Simulation summary

hexagonal PbIrLa (space group P-62m) by r2SCAN meta-GGA → volume 24 Å³ per atom
tetragonal TiFeCsO4 (space group I-4) by r²SCAN+U → volume 21 Å³ per atom
orthorhombic Cl2O·H2O (space group Imm2) by r²SCAN+D4 → volume 19 Å³ per atom
rhombohedral Lu2NaPS2 (space group R-3m) by HSE06 hybrid DFT → theoretical least direct gap 2.42 eV
orthorhombic SrGeF4 (space group Cmcm) by DD-r²SCANH with spin-orbit coupling → excess of the least direct gap over the band gap by DD-r2SCANH 0.92 eV
hexagonal CoNa6O4 (space group P63mc) by r2SCAN meta-GGA → density 3.04 g/cm³, energy above competing phases 27 meV/atom, cohesive energy 3.40 eV/atom
rhombohedral LuCsTe2 (space group R-3m) by HSE06 hybrid DFT → theoretical band gap 1.9 eV
tetragonal Cs5SbI2 (space group P4/mmm) by optB86b-vdW → density 4.52 g/cm³, energy above competing phases 86 meV/atom
Bi2ScS4Br (space group C2/m) by an optimally tuned hybrid (PBE-based) → tuned share of exact exchange at short range 33.6 %, spread of the Wannier function that it's tuned on 2.18 Å²
hexagonal FeInO3 (space group P63/mmc), element: Fe by PBEsol+U+V → mean U by linear response 6.25 eV, mean V to the ligands by linear response 1.21 eV, d share of the valence-band top by PBEsol+U+V 17 %
cubic Au2CsSb (space group Fd-3m) by r2SCAN meta-GGA → density 5.18 g/cm³, energy above competing phases 213 meV/atom, cohesive energy 2.75 eV/atom
Li2TiTeO6 (space group R3) by r²SCANh → theoretical least direct gap 4.30 eV, density 4.86 g/cm³, energy above competing phases 7 meV/atom; vs lab value: Li2TiTeO6 (Pnn2): band gap 3.67 eV
tetragonal WBiCaPO8 (space group I-4m2) by a learned potential, on a structure that the potential relaxed and DFT didn't → volume by a learned potential, on a structure that it relaxed and DFT didn't 13.63 Å³ per atom, formation energy by a learned potential, on a structure that it relaxed and DFT didn't -2.386 eV per atom, energy above rivals by a learned potential, on a structure that it relaxed and DFT didn't 87 meV per atom
orthorhombic Sn2SeS (space group Pmc21) by GGA-PBE → magnetic moment 0.0 μB per atom
hexagonal W2N3, non-spin-polarized by r2SCAN meta-GGA → formation energy -0.2 eV per atom
monoclinic TiCl3 (space group C2/c) by r²SCAN+U+rVV10 → volume 24 Å³ per atom; vs lab value: volume 23.45 Å³/atom (diffraction)
orthorhombic Cu3MgCsAs2 (space group Pnma) by a learned potential, which relaxed it where DFT didn't → volume, as a learned potential alone relaxes it 20.76 Å³ per atom, formation energy, as a learned potential alone relaxes it -0.320 eV per atom, energy above rivals, as a learned potential alone relaxes it 63 meV per atom
trigonal IrLiS2 (space group P-3m1) by r²SCAN+rVV10 → density 6.99 g/cm³, energy above competing phases 7 meV/atom, cohesive energy 4.73 eV/atom
MgNi7 (space group Fm-3m) by r2SCAN meta-GGA → density 8.18 g/cm³, energy above competing phases 64 meV/atom, cohesive energy 4.28 eV/atom, states at Fermi level 0.96 per eV per atom
cubic perovskite CsCdBr3 (space group Pm-3m) by r2SCAN meta-GGA → formation energy -1.5 eV per atom; vs lab value: CsCdBr3 (P63/mmc): formation enthalpy -743 kJ/mol (powder, 298.1 K, solution calorimetry)
monoclinic Sb2O5 (space group Cc) by GGA-PBEsol → magnetic moment 0.0 μB per atom
hexagonal FeZr6Te2 (space group P-62m) by r2SCAN meta-GGA → size of the spin polarisation at Fermi level 0.0 %
BaAu2Se2 (space group P41212) by r²SCAN+rVV10 → formation energy -1.0 eV per atom
Ba2AlOsO6 (space group Fm-3m) by r2SCAN meta-GGA → formation energy -2.5 eV per atom
rhombohedral LuBS3 (space group R-3c), non-spin-polarized by r2SCAN meta-GGA → density 4.49 g/cm³, cohesive energy 5.21 eV/atom
tetragonal OsNiSr2O6 (space group I4/m) by r2SCAN meta-GGA → energy to give off O2 3.87 eV per molecule, mass that the first step gives off as O2 1.5 %
orthorhombic FeMnSe2 (space group Pccm) by r2SCAN meta-GGA → volume 24 Å³ per atom
SrRu2P2 (space group I4/mmm) by r2SCAN meta-GGA → theoretical band gap 0.0 eV
orthorhombic AuTlS2 (space group Cmcm) by r²SCAN+rVV10 → density 6.87 g/cm³, energy above competing phases 105 meV/atom, cohesive energy 3.22 eV/atom
rhombohedral AuYO2 (space group R-3m) by r²SCANh → theoretical least direct gap 3.62 eV, density 8.04 g/cm³, energy above competing phases 49 meV/atom
rhombohedral VTiC2 (space group R-3m) by GGA-PBE → formation energy -0.6 eV per atom
orthorhombic Ag2Tl2GeTe4 (space group Fmm2) by r²SCAN+rVV10 → volume 30 Å³ per atom